Benchmark for C6H16GaNO (P21)

Volume. Calculations give 8.38 Å³/atom with r2SCAN+rVV10. Experiment gives 9.05 Å³/atom (153 K, diffraction).